In experiments on Li (Fm-3m), the volume is 21.35 Å³/atom (diffraction).
Task: estimate the DFT (PBE) result for Li (space group Fm-3m).
Answer: cell volume per atom 20.2 Å^3/atom

Q: What does DFT (PBEsol) give for InGaAsSb (11-20) (space group R3m) (thickness t = 8.6 Å)?
A: The electron affinity χ is 4.00 eV.

Task: estimate the DFT (PBE) result for a neutral N vacancy (next to 3 Ge) in Ge3Si3N8 (space group P-6) (28-atom cell, from the pure elements) (remark: doubtful: it includes the strain energy of another functional's geometry).
Answer: formation energy E_f 2.50 eV

When BAs (F-43m) is measured, the volume is 13.63 Å³/atom (diffraction).
Task: estimate the PET-OMat-S (machine-learned potential) result for zinc-blende boron arsenide.
Answer: cell volume per atom 14.0 Å^3/atom

Q: What does PBE+D3(BJ) give for a neutral nitrogen monovacancy (V_N) in In2CN (space group R-3m) (28-site supercell, all Δμ = 0 relative to the elemental phases) (remark: doubtful: it includes the strain energy of another functional's geometry)?
A: The formation energy E_f is -0.40 eV.

Task: estimate the DFT (PBE) result for a thin film exposing the (110) face of LiRuGa2 (approximately 11 Å thick, with Ge on the outermost Ga sites).
Answer: average nearest-neighbour interatomic distance 2.586 Å, out-of-plane distance between the outermost atoms 9.008 Å and separation between a replacement atom and the closest atom in the rest of the thin film 2.550 Å

Q: What does MACE-MPA-0 (machine-learned potential) give for a neutral aluminum antisite on the gallium site (Al_Ga) in AlGaMgO4 (space group R3m) (28-site supercell, all Δμ = 0 relative to the elemental phases)?
A: The formation energy E_f is -3.16 eV.

Task: estimate the DFT (PBE) result for Sc5InN6 (100) (space group C2/m) (thickness t = 4.8 Å).
Answer: average nearest-neighbour interatomic distance 2.218 Å, slab thickness d between the centres of the outermost atoms 3.243 Å and minimum interatomic distance 2.174 Å

Task: estimate the DFT (PBE) result for Hf4ZrCN4 (space group R3m).
Answer: average DOS within approximately ±0.4 eV of the Fermi level 0.294 states/eV per atom

Q: What does r2SCAN meta-GGA give for a neutral Te vacancy in Pb2STe (space group R-3m) (28-atom cell, from the pure elements)?
A: The formation energy E_f is 2.43 eV.

Q: What does DFT (PBEsol) give for gallium at the lead position (Ga_Pb) (site 3 of 3) in Mg3Pb3S5Se (space group P3m1) (1-in-12 replacement)?
A: The a-axis length is 3.906 Å, the c lattice constant is 19.66 Å, the ⟨d_NN⟩ (dopant site, 6-fold coordination) is 2.816 Å and the lattice volume change on a per-atom basis is -1.380 %.

Task: estimate the DFT (PBEsol) result for LuSc2N3 (space group P-3m1).
Answer: compression modulus 201 GPa

Q: What does rev-vdW-DF2 give for a sheet of Ge2SSe (space group P21/m) (3 layers)?
A: The electron affinity χ is 3.79 eV.

Task: estimate the MS2 result for a freestanding sheet of 2H-tungsten ditelluride (space group P63/mmc) (1L).
Answer: hole eff. mass (directional harmonic avg.) 0.401 m_0

Task: estimate the r2SCAN meta-GGA result for SbVO4 (100) (space group I-4m2) (thickness t = 3.9 Å).
Answer: electron affinity χ 4.36 eV

Measurements on bulk HfSe2 (P-3m1) find a band gap of 1.1 eV.
Q: What does HSE06@PBE give for a freestanding sheet of CdI2-type hafnium diselenide (layer count 4)?
A: The theoretical electronic band gap is 1.13 eV.

Q: What does r2SCAN meta-GGA give for chromium at the iron position (Cr_Fe) in manganese ferrite (MnFe2O4) (space group I41/amd) (1-in-8 replacement)?
A: The M_tot per cell is 18 Bohr magnetons and the maximum local spin moment is 4.172 Bohr magnetons.

Task: estimate the DFT (PBEsol) result for Pd3Zn (space group P63/mmc) (remark: doubtful: it includes the strain energy of another functional's geometry).
Answer: formation energy -0.29 eV/atom

Task: estimate the PBE+D3(BJ) result for LaYO2I2 (space group Imma) (remark: doubtful).
Answer: electron effective mass m* 1.00 m_0

Q: What does DFT (PBEsol) give for a neutral carbon antisite on the nitrogen site (C_N) (site 2 of 2) in Hf4CN2 (space group Cmme) (28-site supercell, all Δμ = 0 relative to the elemental phases)?
A: The formation energy E_f is 1.96 eV.

Task: estimate the r2SCAN meta-GGA result for PdIr3Si4 (space group Pm).
Answer: cell volume per atom 14.4 Å^3/atom

Q: What does WC give for Cu3Ni (111) (space group Pm-3m) (thickness t = 8.2 Å) (remark: doubtful: it includes the strain energy of another functional's geometry)?
A: The surface energy σ is 1.81 J m-2.

Task: estimate the PBE+D3(BJ) result for gallium at the tin position (Ga_Sn) in TaSnSe4 (space group P2/m) (1-in-4 replacement).
Answer: average DOS within approximately ±0.4 eV of the Fermi level 0.326 states/eV per atom

Q: What does r2SCAN meta-GGA give for Sn substituting for Sb in a sheet of ScSbSeTe2 (1 in 7) (remark: doubtful)?
A: The substitution energy E_sub is -0.31 eV.

Task: estimate the DFT (PBE) result for Ni substituting for Pt in PtCu2 (space group P-3m1) (1 in 9).
Answer: a-axis length 2.680 Å, c lattice constant 6.388 Å, ⟨d_NN⟩ (dopant site, 12-fold coordination) 2.653 Å and lattice volume change on a per-atom basis -1.499 %

Task: estimate the DFT (PBEsol) result for the (001) face of aluminum tantalate (AlTaO4) (space group P2/c) (thickness t = 7.3 Å).
Answer: surface energy σ 1.70 J m-2

Q: What does PET-OMat-S (machine-learned potential) give for indium at the gallium position (In_Ga) in GaAl3N4 (space group P3m1) (1-in-4 replacement)?
A: The substitution energy E_sub is 1.84 eV.

Q: What does PBE+D3(BJ) give for CdHgBe2S4 (11-20) (space group P3m1) (thickness t = 9.3 Å) (remark: doubtful: it includes the strain energy of another functional's geometry)?
A: The surface energy σ is 0.34 J m-2.

Q: What does PBEsol+D3 give for Mg3ZnS4 (11-20) (space group R-3m) (thickness t = 9.1 Å)?
A: The electron affinity χ is 3.60 eV.

Q: What does DFT (PBE) give for Ga2AlAs2Sb (space group I-4m2) (remark: without LO-TO splitting)?
A: The maximum zone-center phonon frequency (no LO-TO splitting) is 345 1/cm.

Task: estimate the r2SCAN+rVV10 result for HfTi2N3 (space group P-3m1).
Answer: average DOS within approximately ±0.4 eV of the Fermi level 0.359 states/eV per atom

Task: estimate the SevenNet-l3i5 (machine-learned potential) result for MgZn3O4 (space group Pm).
Answer: cell volume per atom 12.4 Å^3/atom